Simulation summary

MgTaRh2 (P4/mmm) / r2SCAN / volume: 15.6 Å³/atom
Ta3Ru4Al (Cmmm, #65) / PBEsol / energy of formation: -0.48 eV/atom
Li2Zn2AsP (Cm, #8), under uniaxial strain of +1.2% in the [100] direction / HSE06 / calculated smallest direct gap: 1.770 eV
vacancy-ordered double perovskite Rb2SnCl6 / HSE06 / calculated band gap: 3.89 eV; vs measured: optical gap = 4.42 eV (powder, diffuse reflectance)
AlB2PAs2 (Imm2, #44), under uniaxial strain of -2% in the [010] direction / PBEsol / calculated smallest direct gap: 1.131 eV
AuAg (Pmma) / PBEsol+D3(BJ) / volume: 16.1 Å³/atom
CaCd5P4 (P-3m1, #164), lattice fixed to that of CaMg5P4 / HSE06 / calculated smallest direct gap: 1.283 eV
CaGa2O4 (P2_1/m, #11), lattice fixed to that of CaAl2O4 / PBEsol / lowest optical phonon at the zone centre (negative if imaginary): 142.0 cm⁻¹ / mean electronic relative permittivity: 3.861 / long-wavelength refractive index (mean over directions): 1.965; vs measured: unstrained CaGa2O4 (phase not stated): refractive index = 1.751 (at 589 nm, least principal value)
ordered MgS0.2Se0.8 (R3m, #160) / r2SCAN+D3(BJ)-ATM+SOC / energy of formation: -1.50 eV/atom
Zr5MoC2N4 (P-6m2, #187) / PBEsol / density of states within about 0.4 eV of the Fermi level: 0.362 states/eV per atom / shear modulus (Hill average): 132.2 GPa / Young's modulus (Hill average): 338.4 GPa / elastic constant C11: 463.4 GPa / elastic constant C12: 150.9 GPa / elastic constant C13: 145.7 GPa
Sc2Te2O6ClF (Pm, #6) / LDA / calculated smallest direct gap: 3.325 eV
TlGa2AlAs4 (I-42m, #121) / GFN1-xTB (tight binding) / volume: 25.8 Å³/atom
ZrTa3Ga2 (Fmm2, #42) / PBEsol / lowest optical phonon at the zone centre (negative if imaginary): 91.34 cm⁻¹ / electron-phonon coupling constant λ: 0.405 / electrons' mean free path at 300 K: 4.676 nm
antiperovskite La3AlN (Pm-3m, #221) / LDA / energy of formation: -0.87 eV/atom
FrK4Br5 (Immm, #71), under uniaxial strain of +2.4% in the [010] direction / PBEsol / static permittivity: 7.8
VIr2Zn (P4/mmm, #123), +1% (001) biaxial strain / r2SCAN / lowest optical phonon at the zone centre (negative if imaginary): 84.85 cm⁻¹
W6PtAg (Pm-3, #200) / optB88-vdW / density of states within about 0.2 eV of the Fermi level: 0.919 states/eV per atom
NiPSe3 (C2/m, #12), +1.2% (001) biaxial strain / HSE06 (remark: not the ground state) / largest spin moment on one atom: 1.505 μB
Pd2Cu3In (P-62m, #189) / r2SCAN / energy of formation: -0.18 eV/atom
TiV4W (F-43m), +1% biaxial strain in the (001) plane / HSEsol / volume: 13.8 Å³/atom
La2AgGa3 (P3m1, #156) / r2SCAN (remark: doubtful) / resistivity from phonons at 300 K (in the basal plane): 69.09 μΩ cm / resistivity from phonons at 300 K (along c): 163.7 μΩ cm / electron-phonon coupling constant λ: 0.207 / electrons' mean free path at 300 K: 11.49 nm
Ni5GeGa (P4/mmm, #123) / PBEsol / volume: 11.9 Å³/atom
NbVPt8 (Cmmm, #65) / SCAN+rVV10 / volume: 14.7 Å³/atom
Ca3SeC3 (P-6m2, #187), uniaxial [0001] strain of -2.25%, laterally clamped / rev-vdW-DF2 / energy relative to the unstrained cell: 4.011 meV/atom / uniaxial stress, positive in tension: -3.057 GPa